{"compound": "ScInS2", "space_group": "P6_3/mmc", "system": "-4.5% biaxial strain in the (0001) plane, other dimensions held", "method": "r2SCANh", "computed band gap [eV]": 0.98}
{"compound": "BaRh6Si4", "space_group": "P-6m2", "method": "PET-MAD-S 1.6 (machine-learned potential)", "GH [GPa]": 76.72, "polycrystalline Young's modulus (Hill) [GPa]": 200.7, "C11 [GPa]": 259.6, "C12 [GPa]": 116.4, "C13 [GPa]": 137.7, "C33 [GPa]": 267.1}
{"compound": "Fe5Al3", "space_group": "Im-3m", "method": "MACE-MPA-0 (machine-learned potential)", "formation energy from the elements [eV atom⁻¹]": -0.25}
{"compound": "Au3Ag2In", "space_group": "P-6m2", "method": "DFT-PBEsol", "remark": "without LO-TO splitting", "highest-frequency Γ mode without LO–TO splitting [cm^-1]": 168}
{"compound": "Sc3GaN4", "space_group": "Pmmn", "method": "AM05", "computed direct band gap [eV]": 0.392}
{"compound": "NbMo3CN3", "space_group": "P3m1", "method": "OFR2", "remark": "doubtful: it includes the strain energy of another functional's geometry", "formation energy from the elements [eV atom⁻¹]": -0.73}
{"compound": "ZrPdCu", "space_group": "I4mm", "method": "hybrid DFT (HSE06)", "computed band gap [eV]": 0.00}
{"compound": "B2 CoGa", "space_group": "Pm-3m", "method": "r2SCAN-L", "volume [Å3/atom]": 11.6, "experiment": "volume 11.92 Å³/atom (diffraction)"}
{"compound": "Ti3NbPd2", "space_group": "P4/mmm", "method": "hybrid DFT (HSE06)", "formation energy from the elements [eV atom⁻¹]": -0.40}
{"compound": "SrPbF6", "space_group": "R-3", "method": "DFT (LDA)", "computed band gap [eV]": 2.96}
{"compound": "Ti2NbAu", "space_group": "Fm-3m", "method": "optB86b-vdW", "formation energy from the elements [eV atom⁻¹]": -0.26}
{"compound": "K3F2Br", "space_group": "Immm", "system": "+4.5% uniaxial strain along [100]", "method": "SevenNet-0 (machine-learned potential)", "lowest zone-center optical phonon frequency (negative if imaginary) [cm^-1]": 42.97}
{"compound": "RbKLi2Se2", "space_group": "P4mm", "system": "on the lattice of RbKLi2S2", "method": "DD-r2SCANH", "computed direct band gap [eV]": 4.901}
{"compound": "As2CuO4", "space_group": "P4/ncc", "method": "DFT (r2SCAN)", "remark": "not the ground state", "net spin moment [μ_B/atom]": 0.14, "experiment": "As2CuO4 (tetragonal trippkeite (schafarzikite type), P42/mbc): saturation moment per atom 0.15 μB (1.85 K, SQUID magnetization)"}
{"compound": "V2B3", "space_group": "Cmcm", "system": "-1% biaxial strain in the (001) plane", "method": "DFT-PBEsol", "electronic density of states near the Fermi level (within about 0.2 eV) [states/eV per atom]": 0.379, "strain energy per atom [meV atom⁻¹]": 3.592, "⟨σ∥⟩ (tension positive) [GPa]": -7.277}
{"compound": "CaY2Pt3", "space_group": "P4/mmm", "method": "DFT (LDA)", "electronic density of states near the Fermi level (within about 0.4 eV) [states/eV per atom]": 0.450}